DFT results

Mg2Pt4Si3(131) (Cmce) / r2SCAN / WF: 4.60 eV
BaSrMgTeO6 (P4/nmm) / r2SCAN / E_f: -2.53 eV per atom
Hf6Al7 (R-3m) / the RPA on formation and cohesion (on r²SCAN's orbitals) / cohesive energy in the random-phase approximation: 5.09 eV per atom / random-phase-approximation (RPA) formation energy: -0.42 eV per atom
CsK2AlO3 (C2/m), (110) surface / r2SCAN / surface energy σ: 0.39 J m⁻²
Cs4Co3F10 (Cmce) / HSE06 / net magnetic moment μ: 0.00 Bohr magnetons per atom
Nb5S8 (P312) / r²SCAN+rVV10 (remark: the magnetic order is undecided) / largest atomic magnetic moment: 1.07 μ_B / saturation magnetization: 0.02 T / absolute value of the spin polarization at E_F: 27 % / magnetic energy difference ΔE = E_other − E_FM (lowest-energy other order): -6 meV per magnetic atom
half-Heusler yttrium platinum antimonide / r2SCAN / net magnetic moment μ: 0.00 Bohr magnetons per atom
BiInSeS2 (Pnma) / HSE06 / calculated minimum direct band gap: 1.97 eV / calculated energy gap including spin-orbit interaction: 1.62 eV
Al5C3N (P6_3/mmc) / r2SCAN / mass per unit volume: 3.08 g cm⁻³ / decomposition energy (negative if stable): 47 meV per atom / cohesive energy (E_coh): 5.55 eV per atom; vs measured: Al5C3N (P63mc): density = 3.039 g/cm³ (X-ray density, X-ray diffraction)
Cu2MoO4 (Fddd) / r²SCAN+U / average volume per atom: 16.2 Å³/atom
CaRuO4 (Pbcn) / r²SCAN+DMFT at 600 K, paramagnetic / maximum root-mean-square z component of the instantaneous local moment in DMFT: 1.95 μ_B / largest long-lived local moment along one axis in paramagnetic DMFT: 1.26 μ_B / DMFT band gap in the paramagnetic phase: 0.0 eV
Mn12Ge5 (I4/m), (121) surface / r2SCAN / WF: 3.71 eV
K2B2S7 (C2/c) / r2SCAN / average volume per atom: 23.0 Å³/atom; vs measured: volume = 22.50 Å³/atom (diffraction)
MnFe2Co (Fm-3m) / r2SCAN / largest atomic magnetic moment: 3.31 μ_B / saturation magnetization: 2.61 T / absolute value of the spin polarization at E_F: 68 % / magnetic energy difference ΔE = E_other − E_FM (lowest-energy other order): 104 meV per magnetic atom
S (Pbcn) / DD-r²SCANH / minimum direct energy gap less the fundamental gap with the dielectric-dependent hybrid DD-r²SCANH: 0.01 eV
Ti5S2 (C2/c) / r2SCAN / bulk modulus: 144 GPa
Mg2HgZnSe4 (I-42m) / HSE06 / calculated minimum direct band gap: 2.13 eV
Fe5Co4Ge (C2/m) / r2SCAN (remark: the crystal is unstable) / exothermicity of reaction with solid S: 1.069 eV per S atom
LaTi2Pd2(40-1) (C2/m) / r2SCAN / WF: 3.35 eV
Tb2Al3Ge4 (Cmce) / r2SCAN / average volume per atom: 19.2 Å³/atom
Na4Sr2SiP4(010) (Cc) / r2SCAN / surface energy σ: 0.55 J m⁻²
CeNi4Ga (Cmmm) / r2SCAN / mass per unit volume: 8.81 g cm⁻³ / decomposition energy (negative if stable): -21 meV per atom / cohesive energy (E_coh): 4.68 eV per atom / DOS(E_F): 0.90 per eV per atom
C4H2O2SCl2 (C2/c) / r²SCAN+D4 / net magnetic moment μ: 0.00 Bohr magnetons per atom
Ca2InN (Cmcm) / r2SCAN / E_f: -0.84 eV per atom